Computed values

MACE-MPA-0+D3(BJ) (machine-learned potential) predicts that MgAl2SnO6 in P-3m1, trigonal (under biaxial strain of -2% in the (0001) plane) has a mean atomic volume of 10.9 Å³ per atom.
LDA predicts that Hf3Cu4Ga2 in P-62m, hexagonal has a mean atomic volume of 14.8 Å³ per atom.
MACE-MPA-0 (machine-learned potential) predicts that MnFe5Sn2Ge2 in Cm, monoclinic has a mean atomic volume of 15.1 Å³ per atom.
GGA-PBE predicts that zinc-blende CdTe in F-43m has a mean atomic volume of 36.4 Å³ per atom. Experiment gives CdTe (F-43m) a volume of 34.01 Å³/atom (diffraction).
GGA-PBEsol gives ScGaO3 in C2/m, monoclinic a mean atomic volume of 11.8 Å³ per atom.
GFN1-xTB (tight binding) gives SnSi4C5 in I-4m2, tetragonal (under biaxial strain of -1.5% in the (100) plane) a mean atomic volume of 11.4 Å³ per atom.
EAM (force field) gives CoAg3 in P-6m2, hexagonal a mean atomic volume of 15.7 Å³ per atom.
GGA-PBEsol gives manganese sulfide in R-3m, rhombohedral (under biaxial strain of -2.4% in the (0001) plane) a mean atomic volume of 15.6 Å³ per atom. As measured, unstrained MnS (F-43m) has a volume of 21.95 Å³/atom (diffraction).
Tersoff (force field) predicts that Ge3Si in P3m1 (-0.75% biaxial strain in the (0001) plane) has a mean atomic volume of 21.7 Å³ per atom.
GGA-PBE gives Nb2S5 in Pbam, orthorhombic a mean atomic volume of 28.3 Å³ per atom.
PET-MAD-S 1.6 (machine-learned potential) gives TiSn3S7Te in R3m, rhombohedral (under biaxial strain of +0.75% in the (0001) plane) a mean atomic volume of 24.4 Å³ per atom.
GGA-PBEsol predicts that HfZrV2Si4 in Pmm2 has a mean atomic volume of 15.3 Å³ per atom.
PBE+D3(BJ) gives Sb4S3Te3 in C2/m, monoclinic a mean atomic volume of 27.6 Å³ per atom.
MACE-MPA-0+D3(BJ) (machine-learned potential) gives Na2ZnSnO4 in C2/m, monoclinic a mean atomic volume of 11.6 Å³ per atom.
rigid-ion Morse (force field) gives SrCaZr2O6 in P4/mmm, tetragonal a mean atomic volume of 14.2 Å³ per atom.
PET-OMat-S+D3(BJ) (machine-learned potential) predicts that Cs2MnS2 in Ibam, orthorhombic (ε_[001] = +1.5%, uniaxial) has a mean atomic volume of 32.6 Å³ per atom. In the lab, unstrained Cs2MnS2 (Ibam) shows a volume of 33.54 Å³/atom (diffraction).
GGA-PBEsol predicts that WMo3 in P2/m, monoclinic (under biaxial strain of -0.75% in the (001) plane) has a mean atomic volume of 15.3 Å³ per atom.
MACE-MPA-0 (machine-learned potential) predicts that Mg2CdGe3O6 in Cm, monoclinic has a mean atomic volume of 15.9 Å³ per atom.
PET-OMat-S (machine-learned potential) predicts that TiNbC2 in P4/mmm, tetragonal has a mean atomic volume of 10.9 Å³ per atom.
PET-OMAD-S (machine-learned potential) predicts that HgIn in R-3m, rhombohedral (under biaxial strain of -1.2% in the (0001) plane) has a mean atomic volume of 24.3 Å³ per atom. Measurements on unstrained HgIn (R-3m) find a volume of 24.12 Å³/atom (diffraction).
MACE-MPA-0 (machine-learned potential) gives Ti2CuAl3 in Cm, monoclinic (under biaxial strain of -0.75% in the (010) plane) a mean atomic volume of 15.2 Å³ per atom.
GFN1-xTB (tight binding) gives SnSi5C6 in P3m1, trigonal (ε_[0001] = -1%, uniaxial) a mean atomic volume of 11.5 Å³ per atom.
PBEsol+D3(BJ) predicts that HgF2 in Fm-3m has a mean atomic volume of 13.5 Å³ per atom. In experiments on it, the volume is 14.17 Å³/atom (diffraction).
LDA predicts that LiSbO2 in Pmma, orthorhombic (under biaxial strain of +1% in the (001) plane) (remark: doubtful: it relaxed to a cell whose proportions differ from the given one's by over 8%) has a mean atomic volume of 12.8 Å³ per atom.
PBE+U gives NaLaMn2F8 in I422, tetragonal a mean atomic volume of 14.2 Å³ per atom.
PET-MAD-S 1.6 (machine-learned potential) predicts that diamond-cubic germanium in Fd-3m, cubic has a mean atomic volume of 23.0 Å³ per atom. Experiment gives it a volume of 22.64 Å³/atom (298 K, diffraction).
LDA predicts that cubic rubidium sulfide has a mean atomic volume of 35.6 Å³ per atom. As measured, it has a volume of 37.31 Å³/atom (diffraction).
PBE+D3(BJ) predicts that TaWS3Se in P3m1, trigonal has a mean atomic volume of 18.7 Å³ per atom.
MACE-MPA-0 (machine-learned potential) gives Sr2HfRuO6 in C2/m (-1% biaxial strain in the (100) plane) a mean atomic volume of 13.1 Å³ per atom.
LDA predicts that Ti3AlN in Pm-3m (+2% uniaxial strain along [110]) has a mean atomic volume of 13.4 Å³ per atom.
SevenNet-0 (machine-learned potential) predicts that Au in Im-3m has a mean atomic volume of 18.3 Å³ per atom. Experimentally, Au (Fm-3m) has a volume of 16.88 Å³/atom (293 K, diffraction).
EAM (force field) gives TaMo6 in Fmmm, orthorhombic (ε_[010] = +2%, uniaxial) a mean atomic volume of 16.0 Å³ per atom.